First-principles data

AM05 gives SrRu2SiP (I4mm) a calculated electronic band gap of 0.0 eV.

rVV10 predicts that tetragonal Ag₂Bi₂O₂SSe (No. 99) has an average electron effective mass of 0.19 m₀.

HISS predicts that Ge-IV has a calculated electronic band gap of 0.0 eV.

DFT-PBEsol gives tetragonal AuZn₂AlTe₄ (No. 121) (remark: without LO-TO splitting) a highest-frequency Γ mode without LO–TO splitting of 309 cm^-1.

RPA@PBEsol gives CoPtB2 (Amm2) (remark: doubtful: it includes the strain energy of another functional's geometry) a heat of formation of 0.0 eV per atom.

MACE-MPA-0 (machine-learned potential) predicts that tetragonal NaZnCdGaO₄ (No. 82) has a Voigt–Reuss–Hill shear modulus of 31.35 GPa, a Hill Young's modulus E_H of 84.66 GPa, a maximum phonon frequency at Γ (simulation cell) of 594.6 cm^-1, an excess enthalpy over a mechanical mixture of I4̄2m NaCd₂GaO₄ and I4̄2m NaZn₂GaO₄ of -5.31 meV atom⁻¹, an isotropic Poisson ratio (VRH) of 0.350 and a longitudinal wave speed c_L in a polycrystal of 5.231 km/s.

r2SCAN+D3(BJ)-ATM predicts that Sr4In6O12Te (I-43m) has a relative permittivity ε_r (electronic contribution, averaged over directions) of 3.266, a direction-averaged n(0) of 1.807 and a birefringence Δn (n_e − n_o) of 0.000.

DFT-r2SCAN predicts that monoclinic FeCr₂S₄ (No. 12) (remark: without LO-TO splitting) has a highest-frequency Γ mode without LO–TO splitting of 446 cm^-1. When FeCr2S4 (cubic spinel, Fd-3m) is measured, the highest zone-centre phonon is 380 cm⁻¹ (single crystal, FIR reflectivity).

DFT-PBEsol gives CdZnSSe (Pm) a heat of formation of -0.7 eV per atom.

optB88-vdW predicts that orthorhombic SiCN₂ (No. 31) has a calculated E_g^dir of 2.418 eV.

DFT (LDA) predicts that ZnHgSn2As4 (I-4) has a cell volume per atom of 26 Å³ per atom.

DFT-HSE06 gives cubic YB₆ (No. 221) a cell volume per atom of 10 Å³ per atom.